Calculated properties

When the (10-10) surface of TiAl in P-3m1 (thickness t = 5.1 Å) is calculated with DFT (PBEsol), the density of states within about 0.2 eV of the Fermi energy is 1.277 states/eV per atom. When the (010) surface of NiSi in Pmmn (thickness t = 9.8 Å) is calculated with vdW-DF2, the density of states within about 0.2 eV of the Fermi energy is 0.360 states/eV per atom. When TiRuO4 in Cmmm is calculated with DFT (PBE), the lattice parameter a is 6.547 angstrom, the b lattice parameter is 6.664 angstrom, the lattice parameter c is 2.967 angstrom, the theoretical density is 5.463 g/cm^3, the nearest-neighbor distance averaged over all atoms is 1.972 angstrom and the minimum nearest-neighbour distance is 1.955 angstrom. We ran MACE-MPA-0 (machine-learned potential) on TiZr2SiO8 in C2/m and found that its Hill shear modulus is 104.6 GPa, its isotropic Young's modulus in the Voigt–Reuss–Hill (VRH) scheme is 269.5 GPa, its highest Γ-point phonon frequency of the simulation cell is 780.8 cm⁻¹, its Poisson's ratio (Voigt–Reuss–Hill average) is 0.288, its polycrystalline P-wave velocity is 8.593 km/s and its S-wave velocity of the polycrystalline material is 4.687 km/s. When B on the Si site (BSi) (next to 4 C) in Si4C3Ge in Pm (substitution level 1/16) is calculated with PET-OMat-S (machine-learned potential), the substitution energy E_sub is 1.4 eV. We ran DFT (PBEsol) on GeSi4 in C2/m and found that its volume is 21 Å³/atom. We ran DFT (PBEsol) on In on the Ge site (InGe) in WMoGeSi3 in P4mm (substitution level 1/4) and found that its substitution energy E_sub is 1.5 eV. When HfScW2VMo in Cm is calculated with PET-MAD-S 1.6 (machine-learned potential), the volume is 18 Å³/atom. When a sheet of CrPI in R3m (2 layers) is calculated with DFT-LDA (remark: doubtful), the workfunction is 4.7 eV. When the (001) surface of rutile TiO2 (thickness t = 5.9 Å) is calculated with HSEsol, the VBM depth below vacuum is 7.9 eV. Experimentally, it has an ionisation energy of 7.57 eV (single crystal, (001) face, UPS work function plus XPS valence-band edge). When P substituting for Ge (site 2 of 2) in R8 Ge in R-3 (1 in 32) is calculated with DFT (PBEsol), the density of states within about 0.4 eV of the Fermi energy is 0.201 states/eV per atom. When the (100) surface of WTiO4 in Pmma (7.9 Å film) is calculated with DFT (PBEsol), the workfunction is 4.5 eV.